Simulation summary

Formula & Symmetry & System & Functional & Result & measured \\
\hline
lead(II) arsenate (Pb$_3$(AsO$_4$)$_2$) & C2/c & without spin polarization & r2SCAN meta-GGA & calculated minimum vertical gap between the valence and conduction bands 3.95 eV & - \\
hafnium pyrovanadate (HfV$_2$O$_7$) & Pa-3 & - & r²SCAN+U & calculated minimum vertical gap between the valence and conduction bands 3.11 eV & - \\
indium monosulfide (InS) & C2/m & - & HSE06 hybrid DFT & calculated minimum vertical gap between the valence and conduction bands 2.46 eV; calculated energy gap including spin-orbit interaction 2.23 eV & InS (orthorhombic, Pnnm): smallest direct gap = 2.58 eV (single crystal, 10 K, optical absorption), band gap = 2.11 eV (single crystal, 10 K, optical absorption) \\
Cs$_2$MgGeTe$_4$ & I-42m & - & HSE06 hybrid DFT & calculated minimum vertical gap between the valence and conduction bands 1.94 eV; calculated energy gap including spin-orbit interaction 1.34 eV & - \\
TaNiGa & F-43m & - & r2SCAN meta-GGA & calculated minimum vertical gap between the valence and conduction bands 0.54 eV & - \\
rutile hafnia & P4$_2$/mnm & - & HSE06 hybrid DFT & calculated minimum vertical gap between the valence and conduction bands 5.63 eV; calculated energy gap including spin-orbit interaction 5.63 eV & HfO2 (amorphous): band gap = 5.7 eV (electron energy loss spectroscopy); HfO2 (monoclinic, P21/c): smallest direct gap = 5.61 eV (powder, 300 K, diffuse reflectance) \\
GeSb$_3$O$_6$ & P2$_1$ & - & HSE06 hybrid DFT & calculated minimum vertical gap between the valence and conduction bands 2.73 eV & - \\
PdO2 & Pnnm & - & HSE06 hybrid DFT & calculated minimum vertical gap between the valence and conduction bands 1.89 eV & - \\
PtSnTe & Pca2$_1$ & - & HSE06 hybrid DFT & calculated minimum vertical gap between the valence and conduction bands 0.38 eV & - \\
chalcopyrite beryllium silicon nitride & I-42d & - & r²SCANh & calculated minimum vertical gap between the valence and conduction bands 4.93 eV; mass density 3.27 g/cm³; energy above the lowest-energy combination of other phases -141 meV per atom & BeSiN2 (wurtzite, P63mc): density = 3.12 g/cm³ (pycnometric) \\
LaTi(BO$_3$)$_2$ & P-1 & - & r²SCAN+U & calculated minimum vertical gap between the valence and conduction bands 2.05 eV & - \\
Mg$_2$InSbN$_4$ & I-42m & - & HSE06 hybrid DFT & calculated minimum vertical gap between the valence and conduction bands 2.14 eV; calculated energy gap including spin-orbit interaction 2.13 eV & - \\
MnGeO$_4$ & Pmn2$_1$ & - & HSEsol & calculated minimum vertical gap between the valence and conduction bands 2.94 eV; calculated energy gap including spin-orbit interaction 2.69 eV; mass density 5.90 g/cm³; energy above the lowest-energy combination of other phases 0 meV per atom & - \\
HfSn$_3$O$_8$ & Cmmm & - & HSE06 hybrid DFT & calculated minimum vertical gap between the valence and conduction bands 3.72 eV; calculated energy gap including spin-orbit interaction 3.72 eV & - \\
Na$_2$MgTe$_2$ & Cmc2$_1$ & - & r2SCAN meta-GGA & calculated minimum vertical gap between the valence and conduction bands 2.79 eV & - \\
Sc2SeS2 & Immm & - & r²SCAN+rVV10 & calculated minimum vertical gap between the valence and conduction bands 1.87 eV & - \\